Formula	Symmetry	System	Method	Remark	Result	measured
Rb2LiIrBr6	P-3m1	-	DD-PBE0	-	calculated minimum direct energy gap 4.336 eV	-
Hf4N	Cmmm	-	PBEsol	-	lowest ω_opt(Γ) (< 0 if imaginary) 19.18 cm^-1	-
LaAgZn2	R-3m	-	WC	-	D(E) averaged from about 0.2 eV below to about 0.2 eV above EF 0.899 states/eV per atom; Fermi velocity averaged over the Fermi surface 4.038 10⁵ m/s	-
monoclinic Ga2O3	-	+2% uniaxial strain along [010]	PBE0	-	calculated minimum direct energy gap 4.803 eV	unstrained Ga2O3 (β, monoclinic, C2/m): smallest direct gap 4.76 eV
MgAu2Al	P4/mmm	-	r²SCAN	without LO-TO splitting	maximum zone-center phonon frequency (no LO-TO splitting) 267 cm^-1	-
FrAu3S2	P-3m1	-	HSE06+BSE	-	n(589 nm) with excitonic effects 2.668	-
Cr3Si-type Nb3Rh	-	+2% biaxial strain in the (111) plane	HSE06	-	calculated energy gap 0.0 eV	unstrained Nb3Rh (A15, Pm-3n): band gap 0 eV (a metal, no gap)
Au2AgZn	P4/mmm	at 12 GPa	r²SCAN	-	lowest ω_opt(Γ) (< 0 if imaginary) 73.93 cm^-1	-
Nb2CuCS2	P3m1	at 10 GPa	PBEsol+DMFT	-	calculated energy gap 0.0 eV	-
YNiP2	I-4m2	-	HSE06	-	bulk modulus B0 128 GPa	-
ZnTe	P6_422	-1.2% biaxial strain in the (11-20) plane	WC	-	atomic volume 25 Å^3/atom	unstrained ZnTe (F-43m): volume 28.22 Å³/atom (diffraction)
LuPd4In	F-43m	-	SevenNet-0 (machine-learned potential)	-	lowest ω_opt(Γ) (< 0 if imaginary) -53.36 cm^-1	-
gamma-InSe	R3m	-3% biaxial strain in the (0001) plane	r2SCAN+D3(BJ)	-	atomic volume 28 Å^3/atom	-
ScMo5	C2/m	at 3 GPa	PBEsol	-	calculated energy gap 0.0 eV	-
MgAg2GeSe4	I-42m	-	GW (G₀W₀@r2SCAN)	-	calculated energy gap 1.3 eV	-
Ga4AlBAs6	P3m1	-	PBEsol	doubtful: the gap is so narrow that the bands may be crossed or inverted	calculated energy gap 0.0 eV	-
CoGa	R-3m	-	HSE06	-	calculated energy gap 0.0 eV	-
CaAg2Se2	P-3m1	-	r²SCAN	-	me* 0.14 mₑ	-
LaTi2PdIr	I4mm	-	LDA	-	formation energy per atom -0.6 eV/atom	-
KNa2P	Pmmn	-	AK13	-	calculated energy gap 3.2 eV	-
Au2Ag2SnSb	R3m	-	SG4	-	calculated energy gap 0.0 eV	-
CaS3	P-421m	-	PBEsol	-	me* 0.51 mₑ	-
Al6NP4As	P3m1	-	HSE06	-	atomic volume 19 Å^3/atom	-
Ag2HgSnS3Se	Cm	-2% uniaxial strain along [010]	PBEsol	-	calculated energy gap 0.0 eV	-
LaHf2Ni	P4/mmm	-	vdW-DF-cx	doubtful	Fermi velocity averaged over the Fermi surface 2.716 10⁵ m/s	-
Ru3Al5	P4mm	-	HSE06	-	D(E) averaged from about 0.2 eV below to about 0.2 eV above EF 0.479 states/eV per atom	-
NbZrCN	R3m	-	r²SCAN	-	D(E) averaged from about 0.2 eV below to about 0.2 eV above EF 0.328 states/eV per atom; Fermi velocity averaged over the Fermi surface 6.722 10⁵ m/s	-
ordered Ga0.5Al0.5N	Pmm2	-	r2SCAN-L	-	atomic volume 11 Å^3/atom	-
K3HCl2	P-3m1	-	GAM	without LO-TO splitting	maximum zone-center phonon frequency (no LO-TO splitting) 600 cm^-1	-
C15 ZrCo2	Fd-3m	-0.8% uniaxial strain along [001]	PBEsol	-	D(E) averaged from about 0.2 eV below to about 0.2 eV above EF 1.229 states/eV per atom; unscreened plasma energy averaged over polarisation directions 3.887 eV; bare in-plane plasma frequency ωp,ab 3.889 eV; Drude plasma energy ħω_p along the c axis 3.883 eV; orientationally averaged ρλ figure of merit 8.295 10⁻¹⁶ Ω m²; ρλ perpendicular to the c-axis 8.279 10⁻¹⁶ Ω m²	-
Ti2SO2	C2	-	PBEsol	-	bulk modulus B0 128 GPa	-
FePt2Ni	P4/mmm	+1% biaxial strain in the (001) plane, other dimensions held	HSE06	-	net spin moment 1.4 μB per atom	-